First-principles data

Crystal	Space group	System	Functional	Volume [Å³/atom]	measured
Pd₇Pb	Fm3̄m	-	GFN1-xTB (tight binding)	16.4	-
moganite (SiO2)	C2/c	-	PBEsol	13.0	volume = 12.67 Å³/atom (298 K, diffraction)
Hf₂Zr₂Se₇Te	Cm	+2% [001] uniaxial strain	r2SCAN+D3(BJ)	26.5	-
Y₄PtGa₃	Imm2	at p = 1.5 GPa	PBEsol	22.3	-
LiBSe2	I-42d	-	rSCAN	17.7	-
Mn2PtPdNi4	Pmm2	-	PBEsol	12.1	-
PdHgIn₄	P4/mmm	-	PBEsol	23.8	-
Nb5Ni	Cmmm	-	PBEsol	16.3	Nb5Ni (Fd-3m): volume = 16.44 Å³/atom (diffraction)
MoRu6Co3	P3m1	-	SevenNet-l3i5 (machine-learned potential)	13.4	-
GdBi₂O₄Cl	P4/mmm	-	PBEsol	16.6	volume = 16.75 Å³/atom (diffraction)
NbIrGe	P4̄2m	-	PET-OMat-S (machine-learned potential)	18.7	NbIrGe (Pnma): volume = 15.52 Å³/atom (diffraction)
α-NbO₂	I4₁/a	at p = 6 GPa	CAM-B3LYP	11.5	NbO2 (I41/a) at ambient pressure: volume = 11.72 Å³/atom (diffraction)
Hf₄AgIn₃	I4/mmm	-	PBEsol	20.2	-
MgCo₂Ge	P4/mmm	-	MACE-MPA-0 (machine-learned potential)	12.4	-
PuOs₂Ge₂	I4/mmm	-	MACE-MPA-0 (machine-learned potential)	18.3	-
Ta₃Nb₂Ni	Cmmm	-	MACE-MPA-0 (machine-learned potential)	17.0	-
Pt₈Cd	I4/mmm	-	r²SCAN	15.7	-
NiCo₃B₂	Fmm2	-	PET-OMat-S (machine-learned potential)	8.7	-
Mo₄IrRhNi₂	P4/mmm	-	LDA	13.4	-
KLaTi2O6	Amm2	started as Cm	PBEsol	11.8	-
CdH₁₂TeO₉	R3	at p = 4.5 GPa	HSE06	8.7	-
MnFe₃Co₃Pt	Pmm2	(010) plane strained biaxially by +1.6%	BEEF-vdW	12.7	-
Ca₃ZnO	Pm3̄m	-	BEEF-vdW	23.1	-
Hf₃NbRh₁₂	Im3̄m	at p = 2 GPa	PET-MAD-S 1.6 (machine-learned potential)	14.7	-